First-principles data

hybrid DFT (HSE06) run on SnSi3O8 in P3 finished: calculated band gap = 5.40 eV
DFT-PBEsol run on In3GaAl3P7 in Cm, on the lattice of In3GaAl3As7 finished: mean distance to the closest neighbouring atom = 2.497 Å, mean bond length between the P site and its 4 nearest neighbours = 2.536 Å
MACE-MPA-0 (machine-learned potential) run on Fe2Co2Ni in I4mm finished: volume per atom = 11.4 Å³ per atom
DFT-PBE run on HfZrSr2O6 in P4/mmm finished: ΔEf = -3.27 eV per atom
SevenNet-l3i5 (machine-learned potential) run on Pb2ZrBaSe7 in Imma, pressurized to 3 GPa finished: volume per atom = 29.6 Å³ per atom
PET-OMAD-S (machine-learned potential) run on GaIn5Sb6 in Pm, +1.2% uniaxial deformation along [010] finished: volume per atom = 33.7 Å³ per atom
DFT-PBE run on GaIn2PSb2 in Imm2 finished: lowest Γ-point phonon frequency excluding acoustic modes (imaginary reported as negative) = 41.15 cm-1
DFT-PBE run on rosiaite-type strontium metaantimonate, (0001) in-plane biaxial strain of -1.2% finished: volume per atom = 14.9 Å³ per atom [expt.: unstrained SrSb2O6 (P-31m): volume 14.35 Å³/atom (294 K, diffraction)]